[r2SCAN+D4] Ga6PAs3Sb2 in P3m1: V/N = 24 Å³/atom
[DFT-PBEsol] Ti4CuAl3 in P4/mmm: V/N = 15 Å³/atom
[r2SCAN+rVV10] ZrMoSe3Te in P3m1: V/N = 24 Å³/atom
[DFT-r2SCAN] Zn5CdO6 in R32: V/N = 12 Å³/atom
[r2SCAN+SOC] ordered Zn0.5Hg0.5Se in P3m1: V/N = 26 Å³/atom
[SG4] zirconium orthogermanate in Cmmm: V/N = 11 Å³/atom [measured: ZrGeO4 (I41/a): volume 10.41 Å³/atom (diffraction)]
[DFT-r2SCAN] Sn5GeSi3C in Cm, -4.5% biaxial strain parallel to (001): V/N = 24 Å³/atom
[r2SCAN+rVV10] Fr2NbOF5 in I4mm, -3% [100] uniaxial strain: V/N = 22 Å³/atom
[DFT-PBEsol] V3Mo3Ge2Si in P-62m: V/N = 14 Å³/atom
[MACE-MPA-0 (machine-learned potential)] Au2GaAlSe4 in I-42m: V/N = 25 Å³/atom
[HSE06+D3] chlorine azide in Cmc2_1, at 8 GPa: V/N = 13 Å³/atom
[GAM] ZnFeP2O7 in P1: V/N = 12 Å³/atom
[DFT-PBEsol] Sc2TiN2 in Immm: V/N = 13 Å³/atom
[DFT-PBEsol] CdHgZn2Se4 in P-42m: V/N = 25 Å³/atom
[DFT-r2SCAN] Cs5H4F in C2/m: V/N = 31 Å³/atom
[PET-OMat-S (machine-learned potential)] BePbZnCdS4 in I-4: V/N = 23 Å³/atom
[DFT-r2SCAN] MgPb4S5 in R3m: V/N = 32 Å³/atom
[SOGGA11] Rb2AuCuTe2 in C2/m: V/N = 49 Å³/atom
[DFT-HSE06] Mg4SnZnO6 in C2/m: V/N = 11 Å³/atom
[DFT-PBEsol] La3Zn2Al in P4/mmm: V/N = 25 Å³/atom
[AM05] SrPdP in P-6m2: V/N = 22 Å³/atom
[WC] YAuAgMg in F-43m: V/N = 20 Å³/atom
[N12] CaZnAgSi2 in I-4m2: V/N = 18 Å³/atom
[DFT-r2SCAN] BeCd4Se2Te3 in Cm: V/N = 30 Å³/atom